crystal	space group	system	lab value	method	remark	result
Co2AlSi	Fm-3m	-	-	LDA	-	bulk modulus 235 GPa
KAcSnPbSe$_4$	I$\bar{4}$m2, tetragonal	-	-	HSE06	-	mean electron mass 0.15 m_e
NbTa$_2$C$_2$	R$\bar{3}$m, rhombohedral	lattice parameters set to NbV$_2$C$_2$ values	-	HISS	-	calculated band gap 0.00 eV
Co$_2$NiAl$_3$	C2/m, monoclinic	-	-	r2SCAN+rVV10	-	volume 11.7 Å³/atom
ordered MgZn$_{0.5}$Cd$_{0.5}$PtO$_4$	Imm2, orthorhombic	under uniaxial strain of -1% in the [010] direction	-	r2SCAN	without LO-TO splitting	top optical phonon 690 cm-1
NiAs-type palladium monotelluride	-	under uniaxial strain of -1.5% in the [0001] direction	-	r2SCAN	-	lowest optical phonon at the zone centre (negative if imaginary) 68.30 cm⁻¹
Mg2YAu2	I4/mmm	-	-	LAK	-	energy of formation -0.62 eV/atom
PtPbBiO$_6$	P312, trigonal	+2.4% biaxial strain parallel to (0001)	-	HSE06	-	calculated band gap 0.00 eV
CdSiBi$_2$	I$\bar{4}$2d, tetragonal	under uniaxial strain of +1% in the [100] direction	-	PET-OMat-S (machine-learned potential)	-	volume 35.2 Å³/atom
Ir$_6$Zn$_3$Al$_2$Ga	Immm, orthorhombic	+2.4% [001]/[010] shear strain	-	PBEsol	-	lowest optical phonon at the zone centre (negative if imaginary) 81.11 cm⁻¹
Ni$_2$InSn	P6$_3$/mmc, hexagonal	-	-	PBEsol	-	calculated band gap 0.00 eV
MgCu$_2$SnTeSe$_3$	Cm, monoclinic	-	-	r2SCAN	-	calculated smallest direct gap 0.213 eV
BaSrWAlO$_6$	F$\bar{4}$3m, cubic	-	-	HSE06	-	calculated band gap 0.00 eV
KTlLi$_4$Nb$_2$S$_8$	Pm, monoclinic	-	-	PBEsol	-	energy of formation -1.05 eV/atom
CaMgSe$_2$	Cmcm, orthorhombic	-	-	r2SCAN	-	lowest optical phonon at the zone centre (negative if imaginary) -50.10 cm⁻¹
Sr$_2$PtO$_4$	Cmmm, orthorhombic	lattice parameters set to Ca$_2$PtO$_4$ values	-	PBE0-1/3	-	calculated smallest direct gap 4.558 eV
Mg$_2$PbSnTe$_4$	P2/m, monoclinic	-	-	PET-MAD-S 1.6 (machine-learned potential)	-	volume 30.1 Å³/atom
W$_3$Nb	Ama2, orthorhombic	-	-	SevenNet-l3i5 (machine-learned potential)	without LO-TO splitting	top optical phonon 232 cm-1
Heusler Co$_2$MnSb	Fm$\bar{3}$m, cubic	1.5 GPa	-	SCAN+rVV10	-	density of states within about 0.2 eV of the Fermi level 0.193 states/eV per atom; mean Fermi velocity 8.276 10⁵ m/s; spin polarisation near the Fermi level 99.88 %; largest spin moment on one atom 3.607 μB
Sr2TiAlO6	Fm-3m, No. 225	fixed Sr2ZrAlO6 cell	-	r2SCAN	-	phonon-limited resistivity at 300 K 54.2 μΩ cm
TiAl$_3$ (titanium trialuminide)	P6$_3$/mmc, hexagonal	-	TiAl3 (I4/mmm): Debye temperature 681 K (single crystal, 295 K, from elastic constants, ultrasonic velocities)	r2SCAN	-	transverse speed of sound in a polycrystal 4.828 km/s; elastic Debye temperature 636.6 K
HfZrSi2As2	P4mm	on the lattice of HfZrGe2As2	-	LAK	doubtful	density of states within about 0.2 eV of the Fermi level 0.334 states/eV per atom
ordered Cd$_{0.5}$Hg$_{0.5}$S	C2, monoclinic	-1.2% biaxial strain parallel to (010)	-	PBEsol	-	energy relative to the unstrained cell 1.639 meV/atom; mean in-plane stress, positive in tension -0.999 GPa
BaCaGe4S10	P1	-	-	r2SCAN	-	lowest optical phonon at the zone centre (negative if imaginary) 49.68 cm⁻¹
Na3LiO2	P-4m2	-	-	SevenNet-l3i5+D3(BJ) (machine-learned potential)	without LO-TO splitting	top optical phonon 406 cm-1
W$_3$P	Pm$\bar{3}$n, cubic	-	-	optB88-vdW	-	density of states within about 0.2 eV of the Fermi level 0.589 states/eV per atom
TiNb2WN4	P3m1	-	-	PET-OMAD-S (machine-learned potential)	-	volume 10.2 Å³/atom
Zr4GaSnC2	P-6m2	-	-	PBEsol	-	bulk modulus 140 GPa
CuAl$_3$N$_2$S$_2$	P$\bar{4}$m2, tetragonal	-	-	MACE-MPA-0 (machine-learned potential)	-	lowest optical phonon at the zone centre (negative if imaginary) 74.80 cm⁻¹
ordered InSe$_{2.5}$S$_{0.5}$	P1, triclinic	under uniaxial strain of +1% in the [001] direction	-	HSE06+D3(BJ)	-	calculated band gap 1.38 eV
Na$_2$InI$_3$	Immm, orthorhombic	-	-	r2SCAN	-	lowest optical phonon at the zone centre (negative if imaginary) 31.38 cm⁻¹; mean electronic relative permittivity 4.299; long-wavelength refractive index (mean over directions) 2.073
Cd4Pb2SSe5	P3m1	-	-	r2SCAN	-	volume 31.2 Å³/atom